Calculated properties

According to r2SCAN meta-GGA, YAu2Si2 (I4/mmm) (+4.5% shear, axes [110] and [001]) has a calculated energy gap of 0.00 eV.
According to rigid-ion Morse (force field), barium orthostannate (Fddd) has a lowest Γ-point phonon frequency excluding acoustic modes (imaginary reported as negative) of 26.35 cm^-1.
According to MACE-MPA-0 (machine-learned potential), Pd2Tl3 (P-3m1) has a ΔE_f of -0.12 eV/atom.
At the PBEsol+D3 level, gamma′-gallium selenide ((0001) in-plane biaxial strain of -3%) shows a volume of 22.8 Å³ per atom. Experiment gives unstrained GaSe (P63/mmc) a volume of 24.13 Å³/atom (diffraction).
According to DFT (PBEsol), BaAl3 (Pmmm) (remark: doubtful) has an avg. Fermi velocity v_F of 7.595 10⁵ m/s.
At the r2SCAN meta-GGA level, triiron aluminide (Fm-3m) ((001) in-plane biaxial strain of +1%) shows an average DOS within approximately ±0.2 eV of the Fermi level of 0.678 states/eV per atom, an avg. Fermi velocity v_F of 3.864 10⁵ m/s, a spin polarization P close to the Fermi level of -50.12 %, a maximum spin magnetic moment on a single atom of 2.632 μB, a strain energy per atom of -7.131 meV/atom and a mean in-plane stress σ_∥ (positive = tensile) of -4.317 GPa. When unstrained Fe3Al (D03, Fm-3m) is measured, the ordered moment is 1.46 μB (for Fe, Fe1 site).
At the PET-MAD-S 1.6 (machine-learned potential) level, ordered Cd0.2Hg0.4Zn0.4S (R3m) (remark: without LO-TO splitting) shows a top zone-centre optical mode of 330 cm^-1.
At the HSE06 hybrid DFT level, monoclinic gallium(III) sulfide (Cc) (under uniaxial strain of -0.5% in the [010] direction) shows a length of lattice vector a of 11.35 Å, a b of 6.466 Å, a unit-cell edge length c of 7.080 Å, a ρ of 3.519 g/cc, an average nearest-neighbor distance ⟨d_NN⟩ of 2.249 Å and a minimum first-shell distance around Ga of 2.203 Å. Measurements on Ga2S3 (Cc) find a = 11.121, b = 6.409, c = 7.012 Å (powder, synchrotron X-ray diffraction, on the paper's own axes). Measurements on unstrained Ga2S3 (Cc) find a density of 3.65 g/cm³ (298 K).
According to DFT (PBEsol), K5CuSbAs (R3m) has a Hill-averaged shear modulus G_H of 6.10 GPa, a Hill-averaged Young's modulus of 16.46 GPa, an elastic modulus C11 of 33.18 GPa, an elastic modulus C12 of 15.17 GPa and an elastic modulus C13 of 4.44 GPa.
At the DFT-LDA level, Cs2KNb3O9 (P3m1) (remark: doubtful: it includes the strain energy of another functional's geometry) shows a ΔE_f of -2.74 eV/atom.
At the HSE06 hybrid DFT level, Hf4In2CO (P-3m1) (lattice parameters set to Ti4In2CO values) shows a calculated energy gap of 0.00 eV.
According to PET-OMat-S (machine-learned potential), cesium tetrachlorozincate (I4/mmm) has a B_0 of 14 GPa.
At the HSE06 hybrid DFT level, lead scandium tantalate (P4/mmm) shows a calculated energy gap of 3.14 eV.
At the optPBE-vdW level, delafossite LaCuO2 shows a lowest Γ-point phonon frequency excluding acoustic modes (imaginary reported as negative) of 108.0 cm^-1.
According to DFT (PBEsol), ordered CaMg0.5Zn0.5Ga2Al (C222) has a volume of 19.7 Å³ per atom.
At the DFT (PBEsol) level, CuAu2AsS4 (I-42m) shows a volume of 20.3 Å³ per atom.
At the DSH level, Al2BP2As (I-4m2) shows a calculated smallest valence-to-conduction band gap at the same k-point of 1.705 eV.
According to DFT (PBEsol), GaBP2 (R3m) ((10-10) in-plane biaxial strain of +1%) has a volume of 15.9 Å³ per atom.
At the DFT (PBEsol) level, Ag4InSn3Sb4 (Pm) (remark: without LO-TO splitting) shows a top zone-centre optical mode of 156 cm^-1.
According to HSE06 hybrid DFT, Zr2RuSi2 (P4/mbm) has a calculated energy gap of 0.00 eV.
According to DFT-LDA, NbRuAs (F-43m) has a Poisson's ratio (Hill) of 0.345, an isotropic aggregate V_P of 5.923 km s⁻¹, a polycrystalline transverse sound velocity of 2.880 km s⁻¹ and a Debye characteristic temperature from elastic data of 375.8 K.
According to SCAN0, GeSiN2O (Cc) has a calculated energy gap of 6.54 eV.
According to HSE06 hybrid DFT, Fe5Ir (C2/m) has a ΔE_f of -0.19 eV/atom.
At the r2SCAN meta-GGA level, Cd4Zn2Se2Te3S (P1) ((100) in-plane biaxial strain of -1%) shows a volume of 28.6 Å³ per atom.